Simulation summary

Formula, Space group, Theory, Volume [Å3/atom], lab value
trigonal Zr₃MoRuGa, P3m1, DFT-r2SCAN, 18.2, -
CoPd3, Pm-3m, DFT-r2SCAN, 14.2, -
Li2SbF5, Cm, optB86b-vdW, 14.2, -
Sc3Rh4Cu, R-3m, DFT-r2SCAN, 15.4, -
GdCdSn, P63/mmc, DFT-r2SCAN, 26.1, -
tetragonal Sc₂SnO₂, I4/mmm, r2SCAN+rVV10, 16.9, -
trigonal RbTl₃(TeO₃)₂, P321, DFT-HSE06, 22.9, -
triclinic Tl₂SiSe₃, P-1, r2SCAN+rVV10, 28.6, -
rhombohedral Ba₄O₃, R-3m, r2SCAN+rVV10, 25.8, -
rhombohedral LuZnGaO₄, R3m, r2SCAN0, 11.8, -
monoclinic RaCuZnF₇, P2₁/c, r2SCAN+U, 13.3, -
cubic In₈SbAs₇, F-43m, DFT-r2SCAN, 29.3, -
orthorhombic TeF₄, P2₁2₁2₁, r2SCAN+D4, 14.7, volume = 16.07 Å³/atom (diffraction)
monoclinic Ca₂ZnGa₇, C2, DFT-r2SCAN, 19.4, -
nevskite (BiSe), -, DFT (LDA), 28.1, BiSe (Fm-3m): volume = 26.87 Å³/atom (diffraction)
trigonal Sc₃SiSe₂, P-3m1, r2SCAN+rVV10, 20.4, -